| Compound | Symmetry | System | Functional | Result | experimental value |
|---|---|---|---|---|---|
| CoAu2CuSn4 | P2/m, monoclinic | uniaxial strain ∥ [001]: +1.5% | r2SCAN | a-axis length 5.284 Å; b lattice parameter 4.146 Å; cell length c 7.302 Å; theoretical density 10.29 g/cm3; mean nearest-neighbour distance 2.630 Å; shortest bond length from Co to its first coordination sphere 2.622 Å | - |
| SnPbGeSi3N8 | Pm, monoclinic | (001) plane strained biaxially by -2% | PBE | a-axis length 7.825 Å; b lattice parameter 3.066 Å; cell length c 8.170 Å; theoretical density 5.615 g/cm3; mean nearest-neighbour distance 1.805 Å; shortest bond length from Pb to its first coordination sphere 2.077 Å | - |
| CrGeTe2 | Pnnm, orthorhombic | (001) plane strained biaxially by +0.8% | PBE | a-axis length 6.854 Å; b lattice parameter 7.372 Å; cell length c 4.067 Å; theoretical density 6.138 g/cm3; mean nearest-neighbour distance 2.875 Å; shortest bond length from Ge to its first coordination sphere 2.943 Å | - |
| TiO2(B) | C2/m, monoclinic | uniaxial strain ∥ [001]: +2.4% | PBE | a-axis length 12.22 Å; b lattice parameter 3.743 Å; cell length c 6.785 Å; theoretical density 3.590 g/cm3; mean nearest-neighbour distance 1.863 Å; shortest bond length from Ti to its first coordination sphere 1.782 Å | TiO2 (C2/m): a = 12.179, b = 3.741, c = 6.525 Å (powder, diffraction, on the paper's own axes); unstrained TiO2 (TiO2(B), monoclinic, C2/m): density = 3.73 g/cm³ |
| K2NiF4-type Sr2VO4 | - | - | PBE | a-axis length 3.826 Å; cell length c 12.75 Å; theoretical density 5.161 g/cm3; mean nearest-neighbour distance 2.110 Å | a = 3.837, c = 12.543 Å (powder, 280 K, high-resolution synchrotron XRD) |
| HfZrNbN3 | I4mm, tetragonal | (110) plane strained biaxially by -1% | r2SCAN | a-axis length 3.170 Å; cell length c 13.50 Å; theoretical density 9.909 g/cm3; mean nearest-neighbour distance 2.185 Å; shortest bond length from Nb to its first coordination sphere 2.230 Å; distance from Nb to its farthest first-shell neighbor 2.321 Å | - |
| cubic perovskite BaZrO3 | - | - | PBE | a-axis length 4.236 Å; theoretical density 6.042 g/cm3; mean nearest-neighbour distance 2.293 Å; shortest bond length from Ba to its first coordination sphere 2.995 Å; distance from Ba to its farthest first-shell neighbor 2.995 Å | a = 4.192 Å (cubic perovskite, powder, 300 K, X-ray diffraction), density = 6.26 g/cm³ (cubic, theoretical density) |
| HfTaSe4 | P2/m | -2.4% biaxial strain in the (100) plane | PBE+D3(BJ) | a-axis length 6.152 Å; b lattice parameter 3.477 Å; cell length c 6.046 Å; theoretical density 8.670 g/cm3; mean nearest-neighbour distance 2.600 Å; shortest bond length from Se to its first coordination sphere 2.592 Å | - |
| ZrMoNi6 | Pmm2, orthorhombic | - | PBE | a-axis length 4.238 Å; b lattice parameter 5.162 Å; cell length c 4.580 Å; theoretical density 8.940 g/cm3; mean nearest-neighbour distance 2.500 Å | - |
| Ba3HfTi2O9 | P4/mmm, tetragonal | at 3 GPa | PBEsol | a-axis length 4.034 Å; cell length c 12.01 Å; theoretical density 7.053 g/cm3; mean nearest-neighbour distance 2.151 Å | - |
| Ge3Si5 | Cmm2, orthorhombic | uniaxial strain ∥ [010]: +0.8% | r2SCAN | a-axis length 7.799 Å; b lattice parameter 7.870 Å; cell length c 5.502 Å; theoretical density 3.524 g/cm3; mean nearest-neighbour distance 2.379 Å; shortest bond length from Si to its first coordination sphere 2.365 Å | - |
| Sn3S4Se2 | P-3m1 | +0.75% biaxial strain in the (0001) plane | PBE+D3(BJ) | a-axis length 3.751 Å; cell length c 17.44 Å; theoretical density 5.020 g/cm3; mean nearest-neighbour distance 2.627 Å; shortest bond length from S to its first coordination sphere 2.605 Å; distance from S to its farthest first-shell neighbor 2.608 Å | - |
| Ru4Cu3Al3 | C2/m | +3% biaxial strain in the (001) plane | r2SCAN | a-axis length 15.36 Å; b lattice parameter 3.063 Å; cell length c 5.743 Å; theoretical density 8.491 g/cm3; mean nearest-neighbour distance 2.528 Å; shortest bond length from Al to its first coordination sphere 2.531 Å | - |
| ZrPbS | P4/nmm, tetragonal | at 0.5 GPa | PBEsol | a-axis length 3.963 Å; cell length c 8.120 Å; theoretical density 8.605 g/cm3; mean nearest-neighbour distance 2.661 Å; shortest bond length from Zr to its first coordination sphere 2.591 Å; distance from Zr to its farthest first-shell neighbor 3.154 Å | - |
| Ga3AsSb2 | P3m1, trigonal | - | PBE | a-axis length 4.292 Å; cell length c 10.51 Å; theoretical density 5.228 g/cm3; mean nearest-neighbour distance 2.588 Å | - |
| MgNi2O3 | P-3m1, trigonal | (0001) plane strained biaxially by -2% | PBEsol | a-axis length 2.912 Å; cell length c 7.251 Å; theoretical density 5.917 g/cm3; mean nearest-neighbour distance 2.068 Å; shortest bond length from Mg to its first coordination sphere 2.063 Å; distance from Mg to its farthest first-shell neighbor 2.063 Å | - |